DFT results

Within vdW-DF-cx, K2NaH2F (Cmcm) is found to have a formation energy from the elements of -1.18 eV/atom.

Within rVV10, HfSeTe (P3m1) (at 1.5 GPa) is found to have a min. optical phonon freq. at Γ (imag. as negative) of 21.19 1/cm.

MgZr3P (Pm-3m) was studied in HSE, where its formation energy from the elements equals -0.45 eV/atom.

Experimentally, unstrained InP (F-43m) has a volume of 25.41 Å³/atom (diffraction). Within r²SCAN, rock-salt InP (+1% biaxial strain in the (110) plane) is found to have a V/N of 21.0 Å³/atom.

WAu5 (P2/m) was studied in MACE-MPA-0 (machine-learned potential), where its V/N equals 17.7 Å³/atom.

Within GGA-PBEsol, CsKLi2Sn2S4 (Cm) is found to have a calculated E_gap of 1.21 eV.

KDyTe2 (R-3m) was studied in SevenNet-l3i5 (machine-learned potential), where its elastic stiffness constant C44 equals 13.85 GPa, its isotropic Poisson ratio (VRH) equals 0.280, its longitudinal acoustic velocity (polycrystalline average) equals 2.957 km/s, its polycrystalline transverse sound velocity equals 1.634 km/s and its Debye temperature from elastic constants equals 163.8 K.

Within r²SCAN, CaAgAsO4 (Cmcm) is found to have a min. optical phonon freq. at Γ (imag. as negative) of 36.91 1/cm.

HBr phase III (at 1.5 GPa) was studied in HSE06+D3, where its calculated minimum direct energy gap equals 5.993 eV.

Within GGA-PBEsol, Ca2AgAu (Amm2) is found to have a formation energy from the elements of -0.54 eV/atom.

Within rVV10, HfPtS3Te (P3m1) is found to have a V/N of 23.4 Å³/atom.

Within GGA-PBEsol, GaAl4Sb2N3 (C2) (remark: without LO-TO splitting) is found to have a highest Γ-point phonon frequency of 743 1/cm.

Within WC, LaZn2Al2 (P4/mmm) is found to have a formation energy from the elements of -0.41 eV/atom.

Within r²SCAN0, Na3Cl2Br (P-3m1) is found to have a calculated E_gap of 6.65 eV.

LiMgPtAs (F-43m) was studied in HSE, where its calculated E_gap equals 0.00 eV.

Within LC-ωPBE, Mg2Cd4TeSSe4 (C2/m) (-0.75% biaxial strain in the (001) plane) (remark: doubtful) is found to have a calculated E_gap of 4.75 eV.